DFT results

Task: estimate the GAM result for Pb2HgSeTe2 (I4/mmm, tetragonal).
Answer: cell volume per atom 37.0 Å3/atom

Q: What does DFT-PBEsol give for Co2Pt2NiAl5 (Amm2)?
A: The net magnetic moment μ is 0.06 Bohr magnetons per atom.

Q: What does MS1 give for Zr3In (P63/mmc, hexagonal)?
A: The heat of formation is -0.29 eV per atom.

Task: estimate the DFT-HSE06 result for InB4Sb5 (Imm2, orthorhombic).
Answer: calculated electronic band gap 0.00 eV

Q: What does DFT-HSE06 give for YPdAl5 (P4/mmm) (+1% uniaxial strain along [100], other dimensions held)?
A: The DOS within ~0.2 eV of EF is 0.273 states/eV per atom, the energy relative to the unstrained structure is 1.212 meV atom⁻¹ and the uniaxial stress (tension positive) is 1.987 GPa.

Task: estimate the DFT-HSE06 result for Sb7O5F11 (C2, monoclinic).
Answer: calculated minimum direct band gap 4.836 eV

Q: What does OFR2 give for C18H12N2Se2 (P-1) (remark: doubtful: the result may owe much to the strain of another method's geometry)?
A: The DOS within ~0.4 eV of EF is 0.069 states/eV per atom.

Q: What does rVV10 give for C3H3BrN2O3 (P21/m, monoclinic)?
A: The cell volume per atom is 11.7 Å3/atom.

Task: estimate the DFT-PBEsol result for BiAgSe2 (P-421m, tetragonal).
Answer: Hill shear modulus 16.46 GPa, polycrystalline Young's modulus (Hill) 44.66 GPa, elastic tensor component C11 76.72 GPa, elastic tensor component C12 54.98 GPa and elastic tensor component C13 43.39 GPa

Q: What does PET-OMat-S (machine-learned potential) give for Hf4WSe5Te5 (P3m1) (remark: doubtful: it includes the strain energy of another functional's geometry)?
A: The heat of formation is -0.84 eV per atom.

Task: estimate the LAK result for HgTe (P3221).
Answer: absorption edge at α = 10 μm⁻¹ 2.160 eV, reflectance R at λ = 589 nm 39.03 %, refractive index n (λ = 589 nm) 4.306, k (589 nm) 0.313, refractive index n (λ = 193 nm) 0.996 and k (193 nm) 1.468
As measured, HgTe (F-43m) has a refractive index of 3.7.

Q: What does DFT (LDA) give for L12 Fe3Ga?
A: The DOS within ~0.2 eV of EF is 0.648 states/eV per atom, the mean Fermi velocity ⟨vF⟩ is 2.677 10⁵ m/s, the electron spin polarization in an energy window around EF is 5.58 % and the largest local magnetic moment (spin contribution) is 2.227 Bohr magnetons.
In the lab, Fe3Ga (Fm-3m) shows an ordered moment of 1.7 μB (for Fe).

Task: estimate the DFT-PBEsol result for EuNiGa6 (P4/mmm, tetragonal).
Answer: elastic Debye temperature θD 304.0 K

Q: What does DFT-PBEsol give for dhcp Co (alternating spin-up and spin-down (11-20) planes)?
A: The net magnetic moment μ is 0.00 Bohr magnetons per atom.
Experiment gives Co (phase not stated) a saturation moment per atom of 1.72 μB (saturation, low temperature).

Q: What does DFT-r2SCAN give for Fe3B (I-42m, tetragonal)?
A: The net magnetic moment μ is 1.80 Bohr magnetons per atom.

Task: estimate the PBEsol+SOC result for MnNiSn (F-43m, cubic).
Answer: net magnetic moment μ 1.07 Bohr magnetons per atom

Q: What does BEEF-vdW give for Zn4P6N12O (I-43m, cubic)?
A: The cell volume per atom is 11.6 Å3/atom.

Task: estimate the HSE12 result for Ba2SrIn3Si3H3 (R3, rhombohedral).
Answer: calculated electronic band gap 1.13 eV

Task: estimate the DFT-r2SCAN result for Rb2In2PbSn (P4mm, tetragonal).
Answer: cell volume per atom 36.8 Å3/atom

Q: What does DFT-r2SCAN give for NaLuTe2 (P3m1) (P3m1 order with 25% unlike pairs)?
A: The cell volume per atom is 30.3 Å3/atom.

Task: estimate the DFT-PBEsol result for In3GaAsSb3 (R3m, rhombohedral) ((10-10) plane strained biaxially by -1.6%).
Answer: strain perpendicular to the (10-10) plane 1.314 %

Q: What does DFT-r2SCAN give for Hf2Cr3Si (P63/mmc, hexagonal)?
A: The cell volume per atom is 14.6 Å3/atom.

Q: What does PBEsol+DMFT give for Nb4IrRhAl6 (P-3m1, trigonal)?
A: The largest long-lived d-shell local moment in the paramagnetic state is 0.134 Bohr magnetons, the maximum short-time (τ = 0) d-shell moment is 1.748 Bohr magnetons and the quasiparticle mass renormalization is 1.089.

Q: What does DFT-r2SCAN give for Ti8MoWRh6 (I4/mmm)?
A: The lattice parameter along the a axis is 4.423 Å, the lattice constant c is 24.59 Å, the D_calc is 8.835 g/cc and the mean distance to the closest neighbouring atom is 2.665 Å.